First-principles data

When ordered Sn0.5Ge0.25Si0.25 (P-4m2) (+1% (001) biaxial strain) is calculated with DFT-PBEsol (remark: without LO-TO splitting), the maximum zone-center phonon frequency (no LO-TO splitting) is 329 cm-1.
We ran DFT-r2SCAN on cubic zinc sulfide (remark: without LO-TO splitting) and found that its maximum zone-center phonon frequency (no LO-TO splitting) is 273 cm-1. Experimentally, it has a highest zone-centre phonon of 278 cm⁻¹ (at 16 K, by Raman scattering).
We ran DFT-PBEsol on 4H-germanium carbide (P63mc) (+2% (0001) biaxial strain, out-of-plane dimension fixed) (remark: without LO-TO splitting) and found that its maximum zone-center phonon frequency (no LO-TO splitting) is 749 cm-1.
When InGaS2 (P-6m2) is calculated with PBE+D3(BJ) (remark: without LO-TO splitting), the maximum zone-center phonon frequency (no LO-TO splitting) is 343 cm-1.
We ran MACE-MPA-0+D3(BJ) (machine-learned potential) on H2Sb2HfO6 (P-3m1) (remark: without LO-TO splitting) and found that its maximum zone-center phonon frequency (no LO-TO splitting) is 1947 cm-1.
When ordered AlP0.5As0.5 (Cm) (using the Ga2PAs cell parameters) is calculated with DFT-PBE (remark: without LO-TO splitting), the maximum zone-center phonon frequency (no LO-TO splitting) is 414 cm-1.
When Zr5CN4 (I4/m) is calculated with PET-OMat-S (machine-learned potential) (remark: without LO-TO splitting), the maximum zone-center phonon frequency (no LO-TO splitting) is 561 cm-1.
When ordered Hf1.5Zr1.5C2 (P3m1) is calculated with MACE-MPA-0 (machine-learned potential) (remark: without LO-TO splitting), the maximum zone-center phonon frequency (no LO-TO splitting) is 581 cm-1.